Simulation summary

According to LDA, wurtzite MgSe [P6<sub>3</sub>mc, #186] has a volume of 25.3 Å³/atom.

At the GGA-PBEsol level, L12 Ir<sub>3</sub>Zr [Pm-3m, #221] shows a volume of 15.2 Å³/atom. When Ir3Zr (Pm-3m) is measured, the volume is 15.29 Å³/atom (diffraction).